Calculated properties

At the PET-MAD-S 1.6 (machine-learned potential) level, TiTa₄NbC₆ [#156] shows a bulk modulus B of 247 GPa. According to SCAN+rVV10, AgZnSn [#216] has a volume of 20.7 Å³ per atom. According to vdW-DF-C09, Ni₂Co₃Pd [#187] (-1.5% biaxial (112̄0) strain at constant perpendicular cell length) has a near-Fermi-level density of states (DOS, window half-width ≈ 0.2 eV) of 1.046 states/eV per atom, a DOS spin polarization near EF of -69.68 % and a maximum local spin moment of 1.731 Bohr magnetons. At the PBEsol+D3(BJ) level, wurtzite ZnTe (+3% biaxial (112̄0) strain at constant perpendicular cell length) shows a lowest q = 0 optical phonon frequency ν_opt (minus sign if imaginary) of 39.65 cm⁻¹. According to DFT (LDA), RbScSe₂ [#166] has a Debye temperature derived from elastic moduli of 280.6 K. At the DFT (r2SCAN) level, Al₂STe₂ [#44] shows a ⟨ε∞⟩ of 5.916 and a n_avg (long-wavelength limit, mean over directions) of 2.432. At the DFT (r2SCAN) level, MgGaTlSe₂Te₂ [#5] (remark: doubtful) shows a ⟨ε∞⟩ of 9.410 and a n_avg (long-wavelength limit, mean over directions) of 3.068. According to DFT-PBEsol, RbBiSTe [#160] has a bulk modulus B of 33 GPa. According to DFT (r2SCAN), ordered Ba₀.₅Ca₀.₅Te [#123] has a lowest q = 0 optical phonon frequency ν_opt (minus sign if imaginary) of 44.11 cm⁻¹. According to AM05, A15 V3Si [Pm-3n] (+1.6% uniaxial strain along [111]) has a volume of 12.6 Å³ per atom. Experimentally, unstrained V3Si (Pm-3n) has a volume of 13.24 Å³/atom (diffraction). At the PET-OMat-S (machine-learned potential) level, PbGe7 [I-42m] shows a bulk modulus B of 50 GPa. According to DFT-PBEsol, HfPdCu [P4/nmm] has a volume of 15.7 Å³ per atom.